compound, space group, system, method, remark, result, observed
rhombohedral Al6Ge5 (aluminum germanide), "R-3c, rhombohedral", -, r²SCAN, -, rms displacement of Al along one axis at 0 K 5.8 pm; rms displacement of Al along one axis at 300 K 10.8 pm; rms displacement of Ge along one axis at 0 K 4.4 pm; rms displacement of Ge along one axis at 300 K 9.8 pm, -
B-type Dy2O3, -, T/K = 300, r²SCAN, -, lattice contribution to the thermal conductivity along a within one grain of size 100 nm 2.5 W/m·K; lattice contribution to the thermal conductivity along b within one grain of size 100 nm 3.4 W/m·K; κL ∥ c (within one 100 nm grain) 2.4 W/m·K, -
monoclinic La2N2Se, "C2/c, monoclinic", -, r2SCAN+SOC, "The undoped crystal's own electrons and holes change the coefficient by 10 μV/K or more up to 10¹⁹ per cm³ at 900 K, and the second set's often at heavier doping and lower temperature too. Those values hang on the gap, and on giving electrons and holes the same relaxation time. r2SCAN usually makes a gap too narrow. HSE06 gives these bands a gap of 1.28 eV", "intrinsic charge-carrier density (ni, 600 K) 3.4e+16 cm^-3; intrinsic charge-carrier density (ni, 900 K) 1.3e+18 cm^-3", -
tetragonal Nb5Sb4 (niobium antimonide), "I4/m, tetragonal", -, PBEsol+SOC, -, "plasma frequency ωp 2.7 eV; vF,rms 0.33 ×10⁶ m/s; Allen–Dynes logarithmically averaged phonon energy 17 meV; root-mean-square phonon energy ħω_2 weighted by electron–phonon coupling 20 meV; electron-phonon coupling constant λ times mean square phonon energy 120 meV²; median phonon energy weighted by α²F(ω)/ω 17 meV", -
alpha′-Ga2S3, "Cc, monoclinic", gallium 2p3/2 core state, HSE06, -, binding energy below the valence band edge 1113.85 eV, -
triclinic SrSe2O5, "P-1, triclinic", -, HSE06, -, ε_inf 3.04; index of refraction (n) 1.74; birefringence 0.101; reflectance in the transparent region below the gap 0.074; electronic polarisability 12.4 Å³ per formula unit, -
orthorhombic LaY2TaO7 (lanthanum yttrium tantalum oxide), "Cmcm, orthorhombic", electrons as charge carriers, HSE06+SOC, -, highest power factor normalised by the relaxation time at 300 K 11 ×10¹⁰ W/(m K² s); highest power factor normalised by the relaxation time at 600 K 20 ×10¹⁰ W/(m K² s); highest power factor normalised by the relaxation time at 900 K 25 ×10¹⁰ W/(m K² s), -
tetragonal MgSnO3 (magnesium tin oxide), "I4/mcm, tetragonal", -, r²SCAN, has imaginary modes, lowest phonon frequency ω_min (imaginary shown as negative) -298 1/cm; ω_max 963 1/cm; highest LO phonon frequency at Γ 963 1/cm, -
tetragonal MgGaAlSe4 (magnesium gallium aluminum selenide), "I-4, tetragonal", -, r2SCAN and r2SCAN+rVV10, signs depend on the cell's orientation, r63 (electronic contribution) -2.25 pm/V; r41 (electronic contribution) -2.16 pm/V; r13 (electronic contribution) 0.73 pm/V; r51 (electronic contribution) 0.70 pm/V, -
chalcopyrite MgSiN2, -, -, r²SCAN, -, ω_max 1014 1/cm; highest LO phonon frequency at Γ 1014 1/cm; first moment of the normalized phonon density of states 530 1/cm; Debye temperature θD from the average phonon frequency 1017 K; maximum phonon gap 19 1/cm; zero-point energy (ZPE) 98.6 meV atom⁻¹, "MgSiN2 (Pna21): Debye temperature 900 K (polycrystal, from elastic constants)"
monoclinic Cd3Se2S, "Cc, monoclinic", holes in the valence band, r2SCAN+SOC, -, highest power factor normalised by the relaxation time at 300 K 8.6 ×10¹⁰ W/(m K² s); highest power factor normalised by the relaxation time at 600 K 28 ×10¹⁰ W/(m K² s); highest power factor normalised by the relaxation time at 900 K 48 ×10¹⁰ W/(m K² s), -
LiGa(NH2)4, P21, -, r2SCAN and r2SCAN+rVV10, -, static k value 4.4, -